Zr3Pd4In2 in P-3m1, at 9 GPa / PBEsol+DMFT / calculated electronic band gap 0.00 eV
monoclinic ZrO2, +4.5% shear strain between [100] and [010] / vdW-DF2 (remark: doubtful) / hole conductivity effective mass (directional harmonic mean) 2.518 mₑ
gamma-GeSe in P63mc / r2SCAN+rVV10 / atomic volume 23.7 Å3/atom [lab value: GeSe (Pnma): volume 22.57 Å³/atom (diffraction)]
Ta4CdC3 in P6_3/mmc / DFT (r2SCAN) / mean density of states in a window of roughly ±0.4 eV centred on E_F 0.269 states/eV per atom
Ba2PbBi2 in Cmc2_1 / hybrid DFT (HSE06) / density 7.212 g/cm^3 / average nearest-neighbor distance 3.274 Å / lattice parameter along the a axis 4.887 Å / cell parameter along the b axis 22.05 Å / cell parameter along the c axis 7.693 Å / mean bond length between the Pb site and its 4 nearest neighbours 3.241 Å
Ba2Cu4Sn3Bi in P-4m2, +1% biaxial strain in the (100) plane / DFT (r2SCAN) (remark: doubtful) / mean density of states in a window of roughly ±0.2 eV centred on E_F 0.513 states/eV per atom
PdP2 in Pa-3 / DFT (r2SCAN) / atomic volume 15.7 Å3/atom
TiAl3Cu12 in Fmm2, -1% uniaxial strain along [100] / EAM (force field) (remark: doubtful: it relaxed to a cell whose proportions differ from the given one's by over 8%) / atomic volume 13.3 Å3/atom
PdCoAu6 in I4/mmm / EAM (force field) / atomic volume 16.0 Å3/atom
Ti3S3Se2Te in P3m1, on the lattice of Zr3S3Se2Te / MS1 / calculated electronic band gap 0.00 eV
CsLiTlBi in R3m / MACE-MPA-0 (machine-learned potential) / lowest Γ-point phonon frequency excluding acoustic modes (imaginary reported as negative) 41.57 cm^-1
Mn4Pt5 in I4/mmm / DFT (r2SCAN) (remark: not the ground state) / mean density of states in a window of roughly ±0.2 eV centred on E_F 0.382 states/eV per atom / spin polarization near the Fermi level 1.38 % / maximum local spin moment 4.152 μ_B
C6H8Al2O4 in P-1, +2% uniaxial strain along [001], other dimensions held / G0W0+BSE / binding energy E_b of the lowest-energy direct exciton 1.399 eV / E_X (lowest bright state) 4.435 eV / refractive index at 589 nm including excitonic effects 1.766
In2CuVS4 in Amm2 / DFT-LDA / magnetic moment 0.22 μB per atom
Ca5PdCd4 in P4/mmm / DFT (PBEsol) (remark: without LO-TO splitting) / highest phonon wavenumber at q = 0 (without LO–TO splitting) 211 cm^-1
rock-salt LaS in Fm-3m / DFT-LDA / bulk elastic modulus 96 GPa [lab value: bulk modulus 89 GPa (powder, synchrotron X-ray diffraction in a diamond anvil cell)]